DFT results

vdW-DF2 run on MnP-type NiSi in Pnma finished: ΔHf = -0.2 eV atom⁻¹ [measured: formation enthalpy = -20.6 kcal/mol (298 K)]
BLYP run on LaNiO2 in P4/mmm finished: bulk modulus = 134 GPa
PBE0 run on Na2Zn3(SeO3)4 in C2/c, geometry optimized with r2SCAN finished: calculated band gap Eg = 5.9 eV
RPBE run on BiSbTeSe2 in R3m (remark: it relaxed far from the starting structure) finished: static εr = 61 [measured: BiSbTeSe2 (alloy, R-3m): static permittivity = 200 (in the basal plane, Drude-Lorentz fit of far-infrared reflectivity)]
MS2 run on Na2ZnGe2S6 in Cc finished: ΔHf = -0.8 eV atom⁻¹
MS2 run on Cs2ZnSn3Se8 in P212121 finished: ΔHf = -0.7 eV atom⁻¹
vdW-DF3-opt2 run on MnGeO3 in Pbca (remark: in its own antiferromagnetic order) finished: net magnetic moment μ = 0.0 μB per atom
vdW-DF2 run on rhombohedral B4C in R-3m finished: vL = 13.8 km s⁻¹, transverse elastic wave velocity = 8.77 km s⁻¹, characteristic Debye temperature Θ = 1460 K [measured: longitudinal speed of sound = 13.3 km/s, transverse speed of sound = 8.75 km/s (ceramic, hot pressed, 97% purity, 99% dense, average of seven samples, ultrasonic pulse-echo), Debye temperature = 1370 K (calorimetric)]
GGA-PBE run on PbB4O7 in Pmn21 finished: V/N = 9 Å³/atom [measured: volume = 8.58 Å³/atom (293 K, diffraction)]
B3LYP run on Ba2ZnV2O8 in P21/c, on the r2SCAN structure finished: calculated band gap Eg = 5.4 eV
BEEF-vdW run on 2H-WSe2 in P63/mmc finished: V/N = 23 Å³/atom [measured: volume = 20.26 Å³/atom (diffraction)]
mBJ run on CsNbB2O6 in Pmn21, geometry optimized with r2SCAN finished: calculated minimum direct band gap = 4.45 eV
BEEF-vdW run on Sn4As3 in R-3m finished: unit-cell parameter a = 4.189 Å, unit-cell edge length c = 37.699 Å [measured: a = 4.087, c = 36.045 Å (X-ray diffraction)]
r2SCAN+rVV10 run on lacunar spinel GaV4Se8 in F-43m finished: V/N = 20 Å³/atom [measured: volume = 20.02 Å³/atom (diffraction)]
revPBE+D3 run on zinc-blende GaSb in F-43m finished: TO phonon frequency at Γ = 227 cm⁻¹ [measured: zone-centre TO phonon = 225.4 cm⁻¹ (zincblende, 298 K, unstrained, Raman scattering)]
revTPSS run on B2 TiFe finished: effective isotropic shear modulus μ = 116 GPa, polycrystalline elastic modulus E = 295 GPa, Poisson coefficient ν in the isotropic approximation = 0.269, C11 = 427 GPa, C12 = 105 GPa, C13 = 105 GPa [measured: C11 = 310 GPa (B2 (CsCl type), ultrasonic resonance and velocity), C12 = 86 GPa (B2 (CsCl type), ultrasonic resonance and velocity)]
GGA-PBEsol run on huntite-type YAl3(BO3)4 finished: vL = 9.09 km s⁻¹, transverse elastic wave velocity = 4.74 km s⁻¹, characteristic Debye temperature Θ = 748 K [measured: Debye temperature = 820 K (calorimetric, approximate, from specific heat at 1.5-25 K)]
vdW-DF-cx run on AlB2-type MnB2 in P6/mmm finished: unit-cell parameter a = 2.995 Å, unit-cell edge length c = 2.916 Å [measured: a = 3.009, c = 3.039 Å]
r2SCANh run on Na2ZnSn2S6 in Fdd2 finished: unit-cell parameter a = 13.031 Å, b = 23.697 Å, unit-cell edge length c = 7.327 Å [measured: a = 12.951, b = 23.58, c = 7.285 Å (293 K, diffraction, on the paper's own axes)]
r2SCAN+D3 run on Sr2ZnSn2OS6 in P-421m finished: ΔHf = -1.4 eV atom⁻¹
HSEsol run on Na6Si3OS8 in P21/c finished: calculated minimum direct band gap = 4.65 eV
HSE06+D3 run on cubic BAs finished: bulk modulus = 154 GPa [measured: bulk modulus = 142 GPa (cubic, single crystal)]
r2SCAN0 run on Ag5IO6 in R-3c finished: calculated minimum direct band gap = 2.24 eV [measured: band gap = 1.4 eV (optical)]
BLYP run on ErPt3 in Pm-3m finished: unit-cell parameter a = 4.182 Å [measured: a = 4.05 Å (ordered Cu3Au type)]